Calculated properties

| Crystal | Space group | Case | Functional | Remark | Result | experiment |
|---|---|---|---|---|---|---|
| wurtzite ZnO | P63mc | +2% uniaxial strain along [11-20] | PET-MAD-S 1.6 (machine-learned potential) | - | mean atomic volume 11.9 Å3/atom | unstrained ZnO (P63mc): volume = 11.90 Å³/atom (298 K, diffraction) |
| trigonal Ca₂AsF | P3̄m1 | - | DFT-r2SCAN | - | E_f -2.01 eV atom⁻¹ | - |
| Y2GeSiO7 | Cm | +1% biaxial strain in the (010) plane, other dimensions held | DFT-PBE | doubtful | hole conductivity effective mass (directional harmonic mean) 3.008 mₑ | - |
| hexagonal ordered W₀.₇₅Mo₀.₂₅Te₂ | P6̄m2 | -3% biaxial strain in the (0001) plane | rev-vdW-DF2 | - | out-of-plane strain ε_⊥ for the (0001) orientation 1.551 % | - |
| tetragonal NaSnHBr₂ | P4/mmm | - | PET-MAD-S 1.6 (machine-learned potential) | - | wavenumber of the lowest-lying optical phonon at the Brillouin zone centre (negative if imaginary) -694.9 cm⁻¹ | - |
| hexagonal ReWTe₄ | P6̄m2 | - | optB88-vdW | - | density of states within about 0.2 eV of the Fermi energy 0.581 states/eV per atom | - |
| tetragonal Zr₂SiN₄ | I4̄2d | - | DFT-PBEsol | - | hole conductivity effective mass (directional harmonic mean) 1.055 mₑ | - |
| hexagonal MoP | P6₃/mmc | - | DFT-PBEsol | - | density of states within about 0.2 eV of the Fermi energy 0.424 states/eV per atom; average v_F 6.049 10⁵ m/s | - |
| rhombohedral ordered LiTa₀.₅Nb₀.₅O₃ | R3̄ | -4.5% biaxial strain in the (11-20) plane, other dimensions held | PET-MAD-S 1.6 (machine-learned potential) | - | energy difference ΔE with respect to the unstrained lattice 55.80 meV/atom; mean in-plane stress σ_∥ (positive = tensile) -20.86 GPa | - |
| rhombohedral ordered Sn₀.₁Ge₀.₇Si₀.₂ | R3m | +1.5% biaxial strain in the (0001) plane | vdW-DF | doubtful | density of states within about 0.2 eV of the Fermi energy 0.030 states/eV per atom | - |
| wurtzite MgO | P6₃mc | +1% biaxial strain in the (11-20) plane | PET-OMat-S (machine-learned potential) | - | energy difference ΔE with respect to the unstrained lattice 1.199 meV/atom; mean in-plane stress σ_∥ (positive = tensile) 1.643 GPa | - |
| trigonal CSi₃ | P3m1 | - | GFN1-xTB (tight binding) | - | mean atomic volume 16.3 Å3/atom | - |
| tetragonal Ti₂CoCu | P4/mmm | +1% biaxial strain in the (100) plane | DFT-PBE | - | density of states within about 0.2 eV of the Fermi energy 1.209 states/eV per atom; spin polarization near E_F 9.65 %; largest single-site spin moment (m_max) 0.774 μB; energy difference ΔE with respect to the unstrained lattice 1.163 meV/atom; mean in-plane stress σ_∥ (positive = tensile) 1.325 GPa | - |
| MgZnGe2O6 | R3 | - | DFT-HSE06 | - | computed E_g^dir 5.027 eV | - |
| orthorhombic ordered CdSe₀.₂₅Te₀.₇₅ | Pmm2 | - | DFT-PBEsol | - | E_f -0.42 eV atom⁻¹ | - |
| příbramite (CuSbSe2) | Pnma | - | MACE-MPA-0 (machine-learned potential) | - | mean atomic volume 24.5 Å3/atom | - |
| hexagonal TaWS₂Se₂ | P6̄m2 | -0.8% uniaxial strain along [11-20] | PBE+D3(BJ) | - | a 3.283 angstrom; c-axis lattice parameter 12.42 angstrom; theoretical density 8.447 g/cm3; average nearest-neighbor distance 2.498 angstrom; d_min(S–first shell) 2.432 angstrom; distance from sulfur to the furthest atom in its first coordination sphere 2.439 angstrom | - |
| orthorhombic TaWMo₂P₄ | Pmm2 | +0.8% biaxial strain in the (001) plane | DFT-r2SCAN | - | computed bandgap 0.00 eV | - |
| rhombohedral Sr₂NCl | R3̄m | +2% biaxial strain in the (0001) plane | DFT-PBE | - | computed E_g^dir 1.853 eV | - |
| CuInS2 | P3m1 | - | HSE06+D3(BJ) | - | computed bandgap 0.00 eV | CuInS2 (chalcopyrite): band gap = 1.5 eV (direct, rounded value) |
| trigonal ordered In₀.₃₇₅Ga₀.₆₂₅Se₀.₇₅S₀.₂₅ | P3m1 | +1% biaxial strain in the (0001) plane | PET-OMAD-S+D3(BJ) (machine-learned potential) | - | mean atomic volume 24.2 Å3/atom | - |
| tetragonal PrBi₂O₄I | P4/mmm | at 16 GPa | PET-OMat-S (machine-learned potential) | - | mean atomic volume 16.6 Å3/atom | PrBi2O4I (P4/mmm) at ambient pressure: volume = 18.94 Å³/atom (diffraction) |
| W2MoS9 | Cmmm | - | PET-OMAD-S (machine-learned potential) | without LO-TO splitting | maximum zone-center phonon frequency (no LO-TO splitting) 454 cm⁻¹ | - |
| orthorhombic Ge₂N₂O | Cmc2₁ | +3% biaxial strain in the (001) plane | DFT-PBE | - | mean atomic volume 15.1 Å3/atom | unstrained Ge2N2O (Cmc21): volume = 13.68 Å³/atom (diffraction) |